crystal  space group  system  functional  remark  result  measured
Hf2ZrTiO8  Pmm2  -  LDA  -  calculated band gap 2.66 eV  -
Mo-Fe-Ni compound MoFeNi2  Pmmm, no. 47  +3% (001) biaxial strain  LDA  -  density of states within about 0.4 eV of the Fermi level 1.075 states/eV per atom; largest spin moment on one atom 2.047 μB  -
ZrSiC2  P3m1, no. 156  -1% (0001) biaxial strain  MACE-MPA-0 (machine-learned potential)  -  energy relative to the unstrained cell 2.268 meV/atom; mean in-plane stress, positive in tension -2.784 GPa  -
ZrPtSi (zirconium platinum silicide)  Pnma, no. 62  +3.6% shear, axes [001] and [010]  HSE06  -  calculated band gap 0.00 eV  -
SmSbTe  P4/nmm  -  WC  -  calculated band gap 0.00 eV  -
Hf3Co3GeSi2  P-62m, no. 189  -  SevenNet-0 (machine-learned potential)  -  elastic constant C44 71.72 GPa; Poisson's ratio (Hill average) 0.355; longitudinal speed of sound in a polycrystal 4.759 km/s; transverse speed of sound in a polycrystal 2.256 km/s; elastic Debye temperature 308.1 K  -
K6HgTe4 (potassium mercury telluride)  P63mc, no. 186  -  PET-MAD-S 1.6 (machine-learned potential)  -  lowest optical phonon at the zone centre (negative if imaginary) 31.63 cm⁻¹  -
NaBiCl4 (sodium bismuth chloride)  -  two-dimensional structure  PBEsol  -  ionization energy 7.47 eV  -
PtPdSe2S2  P21/c, no. 14  -  PBE  doubtful: it relaxed to a cell whose proportions differ from the given one's by over 8%  volume 23.7 Å³/atom  -
CuPt-ordered InGaSb2  R3m  at 2 GPa  r2SCAN  -  calculated band gap 0.00 eV  Ga0.5In0.5Sb (alloy, F-43m) at ambient pressure: band gap = 0.34 eV
CoAg  P-6m2  -  PBE  -  lattice constant a 2.709 Å; lattice constant c 4.598 Å; density 9.475 g/cm³; mean distance to the nearest neighbour 2.709 Å  -
Hf2ZrSnO8 (hafnium zirconium tin oxide)  Pm, no. 6  -  HSE06  -  calculated band gap 4.68 eV  -
ordered Ta0.5Nb0.5Sb  Imm2, no. 44  -  PBEsol  without LO-TO splitting  top optical phonon 239 cm-1  -
Al6N3P2As  P3m1  -  HSE06  -  calculated band gap 0.00 eV  -
WCrO6 (tungsten chromium oxide)  -  two-dimensional structure, +2% in-plane biaxial strain  PBEsol  doubtful  electron affinity 8.14 eV  -
gamma-Si3N4  -  -  HSE06@PBE  -  calculated smallest direct gap 4.764 eV  band gap = 4.8 eV (cubic spinel, powder, soft X-ray absorption and emission spectroscopy)
PbGe9 (lead germanide)  Cm, no. 8  -  PBEsol  -  density of states within about 0.2 eV of the Fermi level 0.073 states/eV per atom  -
1T-TiSe2  P-3m1, no. 164  +2% (0001) biaxial strain  r2SCAN+D3(BJ)  -  density of states within about 0.2 eV of the Fermi level 0.214 states/eV per atom; mean Fermi velocity 2.650 10⁵ m/s; energy relative to the unstrained cell 6.906 meV/atom; mean in-plane stress, positive in tension 2.541 GPa  -
W2TiVO8  Cmm2  -  LDA  doubtful: it includes the strain energy of another functional's geometry  energy of formation -2.66 eV/atom  -
TaCoNiSi2 (tantalum cobalt nickel silicide)  I-4m2, no. 119  -  PBEsol  -  energy of formation -0.56 eV/atom  -
SiO2  C2, no. 5  -  PBE  -  lattice constant a 7.663 Å; lattice constant b 12.06 Å; lattice constant c 4.963 Å; density 1.900 g/cm³; mean distance to the nearest neighbour 1.627 Å; β of the conventional cell 113.7 °  SiO2 (amorphous, quartz glass): density = 2210 kg/m³ (293 K)
CrSBr  Pmmn, no. 59  ↑↓↑↓ spin stacking of (110) planes  LDA+U  doubtful: it includes the strain energy of another functional's geometry  energy relative to the ferromagnetic start 42.50 meV per Cr atom  -
Ta2Nb2WC5 (tantalum niobium tungsten carbide)  R-3m, no. 166  +1% (0001) biaxial strain  PBE  doubtful: the k-mesh, or the interpolation on it, may be too coarse  density of states within about 0.2 eV of the Fermi level 0.374 states/eV per atom  -
NaBiHf2O6  P4/mmm  at 20 GPa  PBE0@PBE  -  calculated smallest direct gap 5.040 eV  -
Pb2ScTaS6 (lead scandium tantalum sulfide)  Pmna, no. 53  -  PBE  doubtful: the gap is so narrow that the bands may be crossed or inverted  calculated band gap 0.10 eV  -
AgCu2Al3O6 (silver copper aluminum oxide)  C2/m, no. 12  -1% (001) biaxial strain  PBEsol  -  volume 10.2 Å³/atom  -
ordered PtS0.5Se1.5  -  two-dimensional structure, +4.8% in-plane biaxial strain  PBE  doubtful  electron affinity 4.85 eV  -
cubic PbTiO3  -  -  PBE  -  shear modulus (Hill average) 91.02 GPa; Young's modulus (Hill average) 232.3 GPa; elastic constant C11 282.5 GPa; elastic constant C12 118.1 GPa; elastic constant C44 97.45 GPa  C11 = 234 GPa (cubic paraelectric, 783 K), C44 = 62 GPa (cubic paraelectric, 783 K); PbTiO3 (P4mm): Young's modulus = 81 GPa (298 K)
ordered TiTa0.5Nb1.5N3  Cm, no. 8  +2.4% (100) biaxial strain  PBE  -  lattice constant a 13.34 Å; lattice constant b 3.153 Å; lattice constant c 6.340 Å; density 8.173 g/cm³; mean distance to the nearest neighbour 2.143 Å; shortest distance from Ta to its first shell of neighbours 2.116 Å  -
SiGeP2O  P21, no. 4  -  HSE06@PBE  -  calculated smallest direct gap 2.233 eV  -
ordered Cd0.25Zn0.75Te  P3m1, no. 156  +2.4% (0001) biaxial strain  bond-order (force field)  -  energy relative to the unstrained cell 7.699 meV/atom; mean in-plane stress, positive in tension 1.701 GPa  -
Ga3AlPAs3  R3m  +2% biaxial strain in the (0001) plane, other dimensions held  PBE+D4  -  mean electron mass 0.05 m_e  -